Computed values

| Compound | Space group | Case | Theory | Remark | Result | experiment |
|---|---|---|---|---|---|---|
| HgSnZn2Te4 | C2/m | - | PBEsol | - | elastic Debye temperature 207.1 K | - |
| CuAlSnSe4 | I-4 | under biaxial strain of +2% in the (001) plane | HSE06 | - | lattice constant a 5.774 Å; lattice constant c 10.89 Å; density 4.802 g/cm³; mean distance to the nearest neighbour 2.442 Å; shortest distance from Al to its first shell of neighbours 2.412 Å; longest distance from Al to its first shell of neighbours 2.412 Å | - |
| Tl2PbI4 | C2/m | - | MVS | - | theoretical band gap 2.59 eV | - |
| In5GaS8 | I-4 | -1% uniaxial strain along [110] | PBEsol | - | volume 22.6 Å³/atom | - |
| BaMgZrSe4 | P4/nbm | under biaxial strain of +2.4% in the (001) plane | BEEF-vdW | - | volume 34.9 Å³/atom | - |
| Ti2As | I4/mmm | - | HSE06 | without LO-TO splitting | top optical phonon 401 cm-1 | - |
| ordered Cs1.5Rb0.5N3I | P4 | - | PBEsol | - | static permittivity 6.9 | - |
| HfTaNiSi3 | Amm2 | - | LDA | - | energy of formation -0.52 eV/atom | - |
| Ag2POF5 | Imm2 | - | SevenNet-0 (machine-learned potential) | without LO-TO splitting | top optical phonon 931 cm-1 | - |
| InGa2PAs2 | Cm | - | LDA | - | volume 23.0 Å³/atom | - |
| NbIrCo2 | P4/mmm | under biaxial strain of +1.6% in the (110) plane | HSE06 | - | volume 13.0 Å³/atom | - |
| Mg3Zn2HgS6 | P3m1 | - | vdW-DF | - | hole mass (harmonic mean over directions) 0.544 m_e | - |
| RbLi2InBr6 | R-3 | - | DD-r²SCANH | - | theoretical band gap 5.85 eV | - |
| Co3InN | Pm-3m | on the lattice of Co3PdN | PBEsol+SOC | - | density of states within about 0.2 eV of the Fermi level 0.678 states/eV per atom; largest spin moment on one atom 0.844 μB; largest orbital moment on one atom, in size 0.039 μB | - |
| Na2RuClBr5 | I4mm | - | r²SCAN | - | net moment 0.22 μB/atom | - |
| K2NaI2Br | Immm | - | HSE06 | - | highest zone-centre vibration of the computed cell 133.0 cm⁻¹ | - |
| Ti4TaAg3Al2 | P4mm | in the unit cell of Ti4TaRu3Al2 | PBEsol | - | net moment 0.05 μB/atom | - |
| ordered InP0.6As0.2Sb0.2 | Cm | under biaxial strain of +2.25% in the (001) plane | evGW@r²SCAN | - | theoretical smallest direct gap 0.456 eV | - |
| Cs3TeO4F | P-43m | +1.5% biaxial strain in the (111) plane | rMS-RPBEl | - | energy relative to the unstrained cell 0.680 meV/atom; mean in-plane stress, positive in tension 0.357 GPa | - |
| wurtzite cadmium telluride | - | under uniaxial strain of +0.5% in the [0001] direction | HSE06 | - | volume 35.4 Å³/atom | unstrained CdTe (F-43m): volume 34.01 Å³/atom (diffraction) |
| CuCd2GaSe4 | I-42m | - | PBEsol | doubtful: the gap is so narrow that the bands may be crossed or inverted | theoretical band gap 0.14 eV | - |
| Ca2Zn2OSe2F2 | I4/mmm | - | PBEsol | doubtful | hole mass (harmonic mean over directions) 6.094 m_e | - |
| Cs6OTe2 | P-3m1 | - | r²SCAN+D3(BJ)-ATM | - | volume 42.0 Å³/atom | - |
| ordered W0.75Mo0.25Se2 | P-6m2 | under biaxial strain of +2.4% in the (0001) plane | rVV10 | - | volume 22.1 Å³/atom | - |
| Hf2CuNi | Amm2 | in the unit cell of Hf2PtNi | LDA | - | theoretical band gap 0.00 eV | - |
| AuZn2Al6 | P-62m | - | LDA | - | density of states within about 0.2 eV of the Fermi level 0.268 states/eV per atom | - |
| Al2In2PAs3 | C2/m | +1.2% biaxial strain in the (001) plane | HSE06 | - | volume 20.2 Å³/atom | - |
| LaAg3Ga | Cm | - | PBEsol | - | volume 20.6 Å³/atom | - |
| Li4AgNI2 | Immm | - | rev-vdW-DF2 | - | hole mass (harmonic mean over directions) 1.185 m_e | - |
| ZrCuAl | P-6m2 | - | r²SCAN | - | resistivity from phonons at 300 K (in the basal plane) 35.93 μΩ cm; resistivity from phonons at 300 K (along c) 89.97 μΩ cm; electron-phonon coupling constant λ 0.261; electrons' mean free path at 300 K 7.108 nm | - |
| Ba2SiGeO6 | P21 | - | r²SCAN | - | mean electron mass 0.44 m_e | - |
| W2MoAl | Ama2 | - | PBEsol | - | elastic Debye temperature 436.4 K | - |